Simulation summary

DFT (PBEsol) run on monoclinic YIn₂Cu₃O₆ [C2/m, No. 12], -1.2% uniaxial strain along [001] finished: calculated smallest direct gap = 1.120 eV
DFT (PBE) run on monoclinic Y₆ScAlN₈ [P2/m, No. 10], +1.5% uniaxial strain along [100], other dimensions held finished: calculated smallest direct gap = 0.212 eV
DFT-LDA run on orthorhombic Sr₃ZrHfTiO₉ [Amm2, No. 38], +1.5% biaxial strain in the (100) plane finished: calculated smallest direct gap = 2.814 eV
GW (G0W0 from PBE) run on rhombohedral Li₂NbBiO₆ [R3, No. 146] finished: calculated smallest direct gap = 2.810 eV
HSE06@PBE run on rhombohedral Mg₂PBr [R3̄m, No. 166] finished: calculated smallest direct gap = 2.193 eV
hybrid DFT (HSE06) run on cubic ordered Si₀.₅Sn₀.₅ [F4̄3m, No. 216] finished: calculated smallest direct gap = 1.405 eV
HSE06@PBE run on Li2TaNbO6 [C2] finished: calculated smallest direct gap = 5.759 eV
PBE0@PBE run on AlGa2P3 [I-4m2] finished: calculated smallest direct gap = 3.128 eV
HSEsol run on GeC, ultrathin sheet, +1.6% uniaxial strain along a shortest lattice vector finished: calculated smallest direct gap = 2.805 eV
PBE0 run on MgCdSn2O6 [Cm], -3% uniaxial strain along [100] finished: calculated smallest direct gap = 3.483 eV
HSE06@PBE run on Pb2SbNbO6 [Amm2], +2.4% biaxial strain in the (001) plane, other dimensions held finished: calculated smallest direct gap = 1.721 eV
MS2 run on α-GeSe [Pnma, No. 62], -4.5% uniaxial strain along [001], other dimensions held finished: calculated smallest direct gap = 0.757 eV; vs expt.: unstrained GeSe (Pnma): smallest direct gap = 1.15 eV (single crystal, room-temperature absorption)
HSE06@PBE run on monoclinic HgBe₃S₄ [Pm, No. 6], at 4.5 GPa finished: calculated smallest direct gap = 2.918 eV
hybrid DFT (HSE06) run on Hf3S4Se2 [P-3m1], +2% biaxial strain in the (0001) plane, other dimensions held finished: calculated smallest direct gap = 1.858 eV
DFT (PBEsol) run on tetragonal ordered W₀.₇₅Mo₀.₂₅O₃ [I4mm, No. 107], +1.6% uniaxial strain along [001] finished: calculated smallest direct gap = 0.340 eV
hybrid DFT (HSE06) run on trigonal Al₂NP [P3m1, No. 156] finished: calculated smallest direct gap = 0.236 eV
DFT (r2SCAN) run on orthorhombic ordered Si₀.₅Ge₀.₅ [Pmm2, No. 25], -1.5% biaxial strain in the (001) plane finished: calculated smallest direct gap = 0.881 eV
DFT (PBEsol) run on CaH₂O₂, ultrathin sheet, +1.5% biaxial strain in its plane finished: calculated smallest direct gap = 4.347 eV
GW (G0W0 from PBE) run on rhombohedral NaLiTa₂O₆ [R3, No. 146], -4.5% uniaxial strain along [11-20] finished: calculated smallest direct gap = 4.796 eV
DFT (PBEsol) run on SnGe3Te4 [C2/m], +0.8% uniaxial strain along [001] (remark: doubtful: the gap is so narrow that the bands may be crossed or inverted) finished: calculated smallest direct gap = 0.167 eV
DFT (r2SCAN) run on TiSnS₄, ultrathin sheet, +4.8% biaxial strain in its plane finished: calculated smallest direct gap = 0.870 eV
DFT (r2SCAN) run on B-Nb₂O₅, +1.6% uniaxial strain along [010] finished: calculated smallest direct gap = 3.189 eV; vs expt.: unstrained Nb2O5 (orthorhombic, Pbam): band gap = 3.5 eV
DFT (PBEsol) run on orthorhombic ZrP₂S₆ [Fdd2, No. 43], +1.2% biaxial strain in the (100) plane finished: calculated smallest direct gap = 2.036 eV
HSE06@PBE run on trigonal GeBi₂Sb₂Te₇ [P3̄m1, No. 164] (remark: doubtful: the step to a band edge, which was taken from another method's bands, may not hold here) finished: calculated smallest direct gap = 0.483 eV